HSE06 run on trigonal ScHfSbO₆ (P312, trigonal) finished: calculated minimum direct band gap = 4.930 eV
SCAN run on orthorhombic ordered Ge₀.₅Si₀.₅O₂ (C222₁, orthorhombic) (remark: doubtful: it includes the strain energy of another functional's geometry) finished: formation energy from the elements = -2.38 eV atom⁻¹
PBEsol run on tetragonal SrPtTe (I4₁md, tetragonal) finished: calculated bandgap energy = 0.00 eV
HSE06 run on tetragonal CdSnZn₂Te₄ (I4̄, tetragonal) finished: calculated bandgap energy = 0.91 eV
LDA run on cubic PtZnIn (F4̄3m, cubic) finished: formation energy from the elements = -0.38 eV atom⁻¹
PBEsol run on Na3LiTe2 (P-4m2) finished: calculated bandgap energy = 2.18 eV
WC run on cubic barium stannate (Pm3̄m, cubic) finished: atomic volume = 14.4 Å^3/atom [measured: volume = 13.87 Å³/atom (diffraction)]
PBEsol run on tetragonal HfAu₂ (I4/mmm, tetragonal) finished: near-Fermi-level density of states (DOS, window half-width ≈ 0.2 eV) = 0.482 states/eV per atom, mean magnitude of the group velocity on the Fermi surface = 3.018 10⁵ m/s, direction-averaged Drude plasma frequency = 2.918 eV, Drude plasma frequency for light polarized in the basal plane = 3.060 eV, unscreened plasma frequency along c = 2.609 eV, directionally averaged resistivity–mean free path product = 22.55 10⁻¹⁶ Ω m²
r2SCAN-L run on Rb2CsTcO4 (I-4) finished: calculated minimum direct band gap = 1.524 eV
PET-OMat-S (machine-learned potential) run on trigonal Al₂BP₃ (P3m1, trigonal), at a pressure of 4.5 GPa finished: lattice thermal conductivity (κxx + κyy + κzz)/3 at room temperature = 35.83 W/(m K), phonon thermal conductivity κph in the plane normal to c at room temperature = 37.94 W/(m K), κL along the c axis at room temperature = 31.60 W/(m K), direction-averaged lattice contribution to the thermal conductivity at room temperature with every element isotopically pure = 36.00 W/(m K)
PET-OMat-S (machine-learned potential) run on In3Al4P6As (R3m) (remark: without LO-TO splitting) finished: highest optical phonon frequency at Γ = 446 1/cm
r2SCAN run on orthorhombic ordered Ba₀.₅Sr₀.₅PtGaSn₂ (Amm2, orthorhombic) finished: minimum optical phonon frequency ω_min at the Γ point (imaginary modes negative) = 58.92 1/cm